Q: What does r2SCAN+rVV10 give for monoclinic LaSe2 (space group P21/c, monoclinic)?
A: The vibrational free energy at 50 K is 22 meV atom⁻¹, the vibrational free energy at 100 K is 17 meV atom⁻¹, the vibrational free energy at 200 K is -7 meV atom⁻¹, the vibrational free energy at 298 K is -43 meV atom⁻¹, the vibrational free energy at 600 K is -197 meV atom⁻¹ and the vibrational free energy at 1000 K is -460 meV atom⁻¹.

Q: What does r2SCAN give for cubic ZrB12 (space group Fm-3m, cubic)?
A: The Drude plasma energy is 6.6 eV, the Fermi-surface rms of the electron group velocity is 1.18 ×10⁶ m/s, the spin-summed density of states at the Fermi energy is 0.09 per eV per atom, the total e–ph coupling constant is 0.70, the transport e-ph coupling strength (λtr) is 0.85 and the phonon energy at which the cumulative transport electron-phonon coupling reaches half its total is 13 meV.
Experiment gives it a plasma energy of 5.5 eV (25 K, fit to reflectivity and ellipsometry).

Q: What does r2SCAN+U give for monoclinic NiGa2CrO6 (space group C2/c, monoclinic) (temperature: 600 K)?
A: The frequency at which the normalised accumulated lattice thermal conductivity for 100 nm crystallites reaches 50% is 88 1/cm and the frequency at which the normalised accumulated lattice thermal conductivity for 100 nm crystallites reaches 90% is 224 1/cm.

Q: What does r2SCAN give for HfZrO4 (space group P21/c)?
A: The shortest Hf–O distance is 2.09 Å and the shortest Zr–O distance is 2.10 Å.